| Crystal | Space group | Case | Theory | Volume [Å³/atom] | experimental value |
|---|---|---|---|---|---|
| Hg₃BeSe₂Te₂ | Pmm2 | - | GGA-PBEsol | 28.3 | - |
| MnLiO₄ | Cmcm | - | HSE06 hybrid DFT | 12.5 | volume = 12.27 Å³/atom (diffraction) |
| Ag3Pd3Sn2 | R3m | - | WC | 17.0 | - |
| Pb₅S₂SeTe₂ | I4mm | under an applied pressure of 1 GPa | GGA-PBEsol | 29.1 | - |
| Al₄BP₅ | R3m | - | DFT-LDA | 18.5 | - |
| Cu₂Mg₂Sr | I4/mmm | - | MS-PBEl | 22.5 | - |
| B2 TiNi | - | - | r2SCAN meta-GGA | 13.3 | TiNi (P21/m): volume = 13.73 Å³/atom (diffraction) |
| Ni₂Cu₄Ti₂B | I4/mmm | - | MACE-MPA-0 (machine-learned potential) | 12.2 | - |